rhombohedral rubidium terbium sulfide (RbTbS2) (R-3m, rhombohedral) by the study of doping limits (r²SCAN, against HSE06's band edges) => p-type doping limit above the VBM -0.05 eV, n-type doping limit below the CBM -0.79 eV
monoclinic scandium ruthenium germanide (Sc2RuGe2) (C2/m, monoclinic) by DFT (r2SCAN) => shear modulus of elasticity 60 GPa, tensile modulus 155 GPa
MgSn5Si4Se12 (P312), interstitial H by a hydrogen-like model (on r²SCAN+rVV10's band mass) (remark: a hydrogen-like estimate) => energy of the defect's acceptor level (E_VBM = 0) 0.00 eV, ionization energy of the deepest defect level, measured from the nearer band edge 0.00 eV
rhombohedral vanadium iron silicide (V3Fe3Si2) (R-3m, rhombohedral) by DFT (r2SCAN) => shear modulus of elasticity 123 GPa, tensile modulus 299 GPa
thortveitite-type Ca2As2O7 by DFT (r2SCAN) => calculated electronic band gap 4.47 eV
cubic Mn3Al intermetallic (Fm-3m, cubic) by DFT (r2SCAN) => mean atomic volume 14.7 Å³ per atom
cubic NiBe intermetallic (Pm-3m, cubic), (110) surface plane by DFT (r2SCAN) => surface energy σ 2.54 J m⁻²
rhombohedral ZnAlPSe (R3m, rhombohedral) by hybrid DFT (HSE06) => calculated electronic band gap 2.71 eV
tetragonal nickel gallium silicide (Ni4GaSi7) (I41/a, tetragonal) by DFT (r2SCAN) => magnetic moment 0.00 μ_B/atom
monoclinic Sb8O11 (Cm, monoclinic) by r²SCAN+rVV10 => magnetic moment 0.00 μ_B/atom
hexagonal Ba3Ta6Si4O26 (P-62m, hexagonal) by hybrid DFT (HSE06) => calculated direct gap Eg^dir 4.65 eV, calculated band-gap energy (incl. SOC) 4.63 eV
monoclinic lithium vanadium oxide (LiV7O16) (P21/m, monoclinic) by DFT (r2SCAN) => elongation of the equilibrium crystal habit 1.04, equilibrium morphology flatness 1.51, Wulff area fraction of the main facet family 39 %, area-weighted mean surface energy from the Wulff construction 0.58 J m⁻², formation energy of a 5 nm nanoparticle -2.499 eV atom⁻¹, Wulff shape sphericity Ψ 0.85
rhombohedral yttrium hafnium phosphide (Y6Hf7P14) (R-3, rhombohedral), (11-23) surface plane by DFT (r2SCAN) => surface energy σ 0.95 J m⁻²
orthorhombic Zr5Pt2In4 intermetallic (Pnma, orthorhombic), (310) surface plane by DFT (r2SCAN) => work function φ 4.05 eV
monoclinic AgPO3 (C2/c, monoclinic) by DFT (r2SCAN) => mean atomic volume 13.1 Å³ per atom; vs lab value: AgPO3 (P21/c): volume 13.11 Å³/atom (diffraction)
CuMoSBr (P63/m) by DFT (r2SCAN) => bulk elastic modulus 25 GPa
orthorhombic copper aluminum bromide (CuAlBr4) (Pnma, orthorhombic) by r²SCAN+rVV10 => formation energy -0.95 eV atom⁻¹
TlHoTe2 (R-3m) by r²SCAN+rVV10 => mean atomic volume 33.6 Å³ per atom
orthorhombic Mg2In12Sn10PTe23 (Imm2, orthorhombic) by r²SCAN+rVV10 => bulk elastic modulus 47 GPa
antifluorite K2O (Fm-3m, cubic) by DFT (r2SCAN) => mean atomic volume 21.5 Å³ per atom; vs lab value: volume 22.22 Å³/atom (diffraction)
tetragonal cesium zirconium nitride (CsZr2N3) (I4/mmm, tetragonal) by DFT (r2SCAN) => bulk elastic modulus 147 GPa
orthorhombic mercury vanadium oxide (HgVO3) (Pnma, orthorhombic) by r²SCAN+U => ρ_calc 8.97 g/cm^3
trigonal scandium hafnium nitride (Sc14Hf15N30) (P-3m1, trigonal) by DFT (r2SCAN) => formation energy -2.06 eV atom⁻¹
trigonal GaGeO3 (P-31m, trigonal) by DFT (r2SCAN) => mean atomic volume 12.4 Å³ per atom
Mg2GaSbO6 (R3), interstitial H by the study of a defect in DD-RSH-CAM (with r²SCAN+rVV10's lattice and size correction) => E_f(H_i⁺) at the VBM (DD-RSH-CAM, relative to H2 gas) -3.48 eV
trigonal gallium vanadium oxide (GaVO4) (P3121, trigonal), (01-12) surface plane, on: cation by DFT (r2SCAN) => H2O adsorption energy (ΔE_ads) at a cationic metal or metalloid center -1.01 eV, NH3 adsorption energy (ΔE_ads) at a cationic metal or metalloid center -1.66 eV, adsorption energy difference (H2O minus NH3) at a metal or metalloid cation site 0.66 eV
Ti22WO48 (P2/m) by r²SCAN+U => calculated electronic band gap 0.00 eV
tetragonal Cu2PtAl intermetallic (I-4m2, tetragonal) by r²SCAN+rVV10 => mean atomic volume 12.9 Å³ per atom
orthorhombic tungsten cobalt silicide (WCoSi) (Ama2, orthorhombic) by DFT (r2SCAN) => shear modulus of elasticity 186 GPa, tensile modulus 464 GPa
rhombohedral InAl(BO3)2 (R-3, rhombohedral), (01-12) surface plane by DFT (r2SCAN) => surface energy σ 1.25 J m⁻²
Co2CuBeSi4 (R-3m) by DFT (r2SCAN) => formation energy -0.18 eV atom⁻¹
cubic CuZn4S4Cl (P213, cubic) by r²SCAN+rVV10 => area-weighted mean surface energy from the Wulff construction 0.59 J m⁻², equilibrium morphology flatness 1, elongation of the equilibrium crystal habit 1, Wulff shape sphericity Ψ 0.93, formation energy of a 5 nm nanoparticle -0.781 eV atom⁻¹